Formula & Symmetry & System & Theory & Remark & Result & experiment \\
\hline
Hf5NbPd2 & I4/mmm & - & HSE12 & doubtful: it relaxed to a cell whose proportions differ from the given one's by over 8% & atomic volume 20 Å3/atom & - \\
NbVCl$_{6}$ & I4/mmm & - & PBEsol+DMFT & not the ground state & maximum long-time d-shell magnetic moment in the paramagnetic phase 2.858 Bohr magnetons; max. d-shell μ$_{inst}$ 2.983 Bohr magnetons & - \\
Ti$_{6}$PtAg & Pm$\bar{3}$ & - & GGA-PBEsol & doubtful: the average over energy may be far from the value at the Fermi level itself, and can even change the other way & average DOS within approximately ±0.2 eV of the Fermi level 1.176 states/eV per atom & - \\
SSb₂SeTe & P2₁/m, no. 11 & - & rVV10 & - & ΔH$_{f}$ -0.2 eV atom⁻¹ & - \\
HfTiSi$_{2}$O$_{8}$ & C222 & - & DD-PBE0 & - & calculated band-gap energy 4.8 eV & - \\
NiGe$_{2}$ & Pnnm & keeping the PtGe$_{2}$ lattice & GGA-PBEsol & - & calculated band-gap energy 0.0 eV & - \\
Ca$_{3}$GeN$_{3}$ & R$\bar{3}$ & - & PET-MAD-S 1.6 (machine-learned potential) & - & single-crystal elastic constant C44 59.61 GPa; Poisson's ratio (Hill) 0.216; longitudinal acoustic velocity (polycrystalline average) 6.838 km/s; shear sound speed (polycrystalline) 4.117 km/s; elastic Debye temperature θ$_{D}$ 537.3 K & - \\
VRuCoSi$_{3}$ & R3m & ε$_{biax}$ = +1% in the (0001) plane & HSE & - & average DOS within approximately ±0.2 eV of the Fermi level 0.398 states/eV per atom; E(ε) − E(0) 2.984 meV atom⁻¹; mean biaxial stress (tension positive) 3.362 GPa & - \\
VSi$_{2}$ & Fm$\bar{3}$m & - & r²SCAN & - & atomic volume 15 Å3/atom & VSi2 (P6422): volume = 12.82 Å³/atom (diffraction) \\
CoPdNi$_{4}$ & Cmmm & ε$_{biax}$ = +1.5% in the (001) plane & GGA-PBEsol & - & magnetic moment 0.8 μ_B/atom & - \\
K$_{2}$Ba$_{2}$BiSb & P$\bar{4}$m2 & (100) plane strained biaxially by -2.25%, remaining dimensions unchanged & vdW-DF3-opt2 & - & calculated band-gap energy 0.9 eV & - \\
Ga$_{3}$AlAs$_{4}$ & Pmm2 & - & SCAN0 & - & calculated band-gap energy 2.4 eV & Ga0.75Al0.25As (alloy, F-43m): band gap = 1.81 eV (film, 300 K, direct, reflectivity) \\